We ran r2SCAN+rVV10 on C₁₅H₁₇ClCuN₂O₂ (space group P1̄) and found that its quadrupole coupling size (Cl) is 23.6 MHz and its highest NQR line (Cl) is 11.9 MHz.

When Sc2Co2CuZn5 (space group P4/mbm) is calculated with r²SCAN, the quadrupole coupling size (Co) is 28.8 MHz, the highest NQR line (Co) is 6.16 MHz, the field gradient Vzz (Cu) is 1.05 ×10²¹ V/m², the field gradient's asymmetry (Cu) is 0.00, the quadrupole coupling size (Cu) is 5.56 MHz and the highest NQR line (Cu) is 2.78 MHz.

When K₂CuBr₅ (space group I4mm) is calculated with r2SCAN+rVV10, the quadrupole coupling size (Cu) is 69.1 MHz and the highest NQR line (Cu) is 34.6 MHz.

We ran r²SCAN on Ni5CuSb2 (space group I4/mmm) and found that its quadrupole coupling size (Sb) is 37.0 MHz and its highest NQR line (Sb) is 10.1 MHz.

When Ti5InBi2 (space group I4/mcm) is calculated with r²SCAN, the quadrupole coupling size (Bi) is 315 MHz and the highest NQR line (Bi) is 51.5 MHz.

When CaIn₂Bi₃ (space group C2/c) is calculated with r2SCAN+rVV10, the quadrupole coupling size (In) is 53.9 MHz and the highest NQR line (In) is 8.67 MHz.

We ran r²SCAN on Ba₂LaRh₄Sb₃ (space group P4̄m2) and found that its quadrupole coupling size (La) is 122 MHz and its highest NQR line (La) is 26.1 MHz.

We ran r2SCAN+rVV10 on BaAcAlS₄ (space group P2₁/m) and found that its quadrupole coupling size (Al) is 2.18 MHz, its highest NQR line (Al) is 0.643 MHz, its field gradient Vzz (Ac) is -20.3 ×10²¹ V/m² and its field gradient's asymmetry (Ac) is 0.83.

When RbYbS₂ (space group R3̄m) is calculated with r2SCAN+rVV10, the quadrupole coupling size (S) is 2.75 MHz and the highest NQR line (S) is 1.38 MHz.

When Ti2V3Ru (space group R-3m) is calculated with r²SCAN, the quadrupole coupling size (V) is 0.817 MHz, the highest NQR line (V) is 0.169 MHz, the field gradient Vzz (Ru) is 8.90 ×10²¹ V/m², the field gradient's asymmetry (Ru) is 0.00, the quadrupole coupling size (Ru) is 99.0 MHz and the highest NQR line (Ru) is 29.7 MHz.

When gadolinium titanate (space group Fd3̄m) is calculated with r²SCAN, the quadrupole coupling size (Ti) is 22.0 MHz and the highest NQR line (Ti) is 4.71 MHz.

When Zr4TaGa3 (space group I4/mcm) is calculated with r²SCAN, the quadrupole coupling size (Ta) is 372 MHz and the highest NQR line (Ta) is 79.8 MHz.

We ran r²SCAN on La₄Rh₁₂B₃As (space group Im3̄m) and found that its quadrupole coupling size (B) is 0.495 MHz, its highest NQR line (B) is 0.248 MHz and its field gradient Vzz (As) is 0.00 ×10²¹ V/m².

When Zr₃O (space group P6₃22) is calculated with r²SCAN, the quadrupole coupling size (O) is 0.339 MHz and the highest NQR line (O) is 0.102 MHz.

We ran r²SCAN on Ti₂Mn₂CoIrGe₂ (space group P4̄m2) and found that its quadrupole coupling size (Co) is 3.98 MHz, its highest NQR line (Co) is 0.852 MHz, its field gradient Vzz (Ge) is 0.41 ×10²¹ V/m², its field gradient's asymmetry (Ge) is 0.91, its quadrupole coupling size (Ge) is 1.93 MHz and its highest NQR line (Ge) is 0.299 MHz.

When beta-anhydrous magnesium sulfate is calculated with r²SCAN, the quadrupole coupling size (S) is 2.63 MHz and the highest NQR line (S) is 1.34 MHz. When MgSO4 (Cmcm) is measured, the quadrupole coupling is 2.14 MHz (for S, for ³³S, by solid-state NMR).